1. LiAlGe (P4/nmm, #129): r²SCAN average volume per atom 18.2 Å^3/atom; vs experimental value: LiAlGe (F-43m): volume = 17.81 Å³/atom (293 K, diffraction)